First-principles data

Experiment gives unstrained BiVO4 (I41/amd) a volume of 14.63 Å³/atom (diffraction). At the GGA-PBEsol level, tetragonal zircon BiVO4 (+0.8% axial strain in the [100] direction) shows a mean atomic volume of 14 A^3/atom.
According to GGA-PBEsol, YRbO2 (R-3m) has a strong-absorption onset (α = 10 μm⁻¹) of 4.334 eV, an optical reflectivity at a wavelength of 589 nm of 11.28 %, a n at 589 nm of 2.002, a k at 589 nm of 0.121, a n at 193 nm of 1.856 and a k at 193 nm of 0.869.
According to r²SCAN+SOC, In3GaP3Sb (R3m) (+3% uniaxial strain along [1-100]) has a mean atomic volume of 27 A^3/atom.
According to rigid-ion Morse (force field), Mg2SnSiO6 (No. 12) has a mean atomic volume of 10 A^3/atom.
According to PBEsol+SOC, TaAgCu2 (No. 225) has a density of states N(E) averaged over approximately E_F ± 0.2 eV of 0.394 states/eV per atom and an average band velocity magnitude at E_F of 4.099 10⁵ m/s.
According to BEEF-vdW, ScBrI2 (No. 8) (remark: doubtful) has an electron effective mass of 3.22 mₑ.
Experimentally, Gd2O3 (Ia-3) has a band gap of 5.4 eV (at an unstated temperature). At the PBEsol+SOC level, hexagonal Gd2O3 (No. 164) shows a calculated electronic band gap of 2.9 eV.
According to HSE, LaScS2 (No. 160) (at the lattice parameters of LaYS2) has a density of states N(E) averaged over approximately E_F ± 0.2 eV of 0.211 states/eV per atom.
At the HISS level, CdMg2S2Se (No. 160) (at 4 GPa) shows a softest optical mode frequency at q = 0 (negative if unstable) of 42.26 1/cm.
At the GAM level, In5AlP4Sb2 (No. 156) (+1.5% uniaxial deformation along [1-100], cell otherwise fixed) (remark: without LO-TO splitting) shows a maximum zone-center phonon frequency (no LO-TO splitting) of 410 1/cm.
At the GGA-PBEsol level, Ga3Al4Sb7 (No. 160) shows a softest optical mode frequency at q = 0 (negative if unstable) of 26.31 1/cm, an average lattice thermal conductivity at 300 K of 26.54 W/mK, a κ_L perpendicular to c at 300 K of 28.83 W/mK, a c-axis phonon thermal conductivity κ_ph at T = 300 K of 21.95 W/mK and an average κ_L at 300 K (isotopically pure) of 27.04 W/mK.
According to HSE, Cu2InGaSe4 (No. 121) (at the lattice parameters of Cu2InGaS4) has a calculated E_g (direct) of 1.359 eV.
At the DD-r²SCANH level, SrMg2TeO6 (R-3) shows a calculated E_g (direct) of 7.089 eV.
At the GGA-PBEsol level, Ta2GaGe (No. 160) shows a softest optical mode frequency at q = 0 (negative if unstable) of 48.40 1/cm.
According to WC, Y2ZrScP2 (No. 71) (biaxially strained by -0.8% in the (001) plane) has a mean atomic volume of 20 A^3/atom.
At the SevenNet-l3i5 (machine-learned potential) level, Ni5AuSn6 (No. 148) (biaxially strained by -1.5% in the (0001) plane) shows a strain energy of 3.963 meV atom⁻¹ and an average of the two in-plane principal stresses (tension taken as positive) of -2.288 GPa.
According to B1WC, Pb3SnSe3Te (No. 160) (biaxially strained by -3% in the (0001) plane) (remark: doubtful: the result may owe much to the strain of another method's geometry) has a calculated E_g (direct) of 0.529 eV.
According to GGA-PBEsol, CaCoSn (No. 129) has an elastic constant C13 of 37.10 GPa, an elastic constant C33 of 90.72 GPa, an elastic constant C44 of 20.58 GPa, a highest spin magnetic moment among all atomic sites of 0.575 μ_B, a Poisson's ratio (Voigt–Reuss–Hill average) of 0.279 and a longitudinal sound velocity v_l (polycrystalline) of 4.148 km s⁻¹.
According to r²SCAN, LaFeSb2 (No. 129) (remark: not the ground state; doubtful) has a softest optical mode frequency at q = 0 (negative if unstable) of 61.50 1/cm.
According to HSE06+D3(BJ), NiTe (No. 166) (+1% axial strain in the [1-100] direction) (remark: without LO-TO splitting) has a maximum zone-center phonon frequency (no LO-TO splitting) of 256 1/cm.
According to HSE06+D3(BJ), ZrSe2S6 (C2/m) has a formation energy from the elements of -0.4 eV/atom.
According to GGA-PBEsol, BeO2 (No. 205) (biaxially strained by +1% in the (001) plane) has an ε(0) of 15.
At the rVV10 level, Zr3S4Te2 (No. 164) (biaxially strained by +1% in the (0001) plane) (remark: without LO-TO splitting) shows a maximum zone-center phonon frequency (no LO-TO splitting) of 297 1/cm.
At the GGA-PBEsol level, Eu4PtPd (No. 12) shows a softest optical mode frequency at q = 0 (negative if unstable) of 25.09 1/cm.